DFT results

Compound	Symmetry	Case	Theory	Remark	Conduction band minimum below the vacuum level [eV]	observed
CdS	-	thin (110)-oriented layer, around 10 angstroms thick, outermost sulfur swapped out for tellurium	HSE06@PBE	-	3.7	-
Sc2O3	R-3c	(0001) surface, 7.1 Å film	DFT (PBE)	-	3.5	-
ZnSnBr6	R3	2D sheet, layer number N = 1	PBE+D3	-	5.4	-
In2SeS	-	2D sheet	PBE+D3	doubtful	4.5	-
InGaAlP3	P3m1	(11-20) slab, 4.0 Å thick layer	HSE03	-	3.5	-
In3Al2GaP3As3	Cm	(010) slab, 12.3 Å thick layer	PBE0@PBE	-	3.5	-
GeSnO4	Cmmm	(010) slab, 10.0 Å thick layer	DFT (PBE)	-	6.3	-
rhombohedral GeSe	-	(11-20) slab, 3.9 Å thick layer	DFT (PBEsol)	-	4.0	GeSe (Pnma): electron affinity 4.27 eV (ionisation energy less the band gap)